Crystal  Space group  System  lab value  Method  Result
defect chalcopyrite CdAl2S4  I-4  -  -  HSE06  net magnetization 0.00 μB/atom
Nb  Im-3m  (110) surface, sites: 1  -  RPA, on RPBE's structures  F adsorption energy (RPA) -1.85 eV
Cr<sub>3</sub>B<sub>2</sub>(201) surface  P4/mbm  NM calculation  -  r2SCAN  surface energy σ 3.22 J m-2
strontium aluminate  P2<sub>1</sub>  start: r²SCAN  band gap 6.5 eV  GW (G0W0@r²SCAN)  calculated electronic band gap 7.33 eV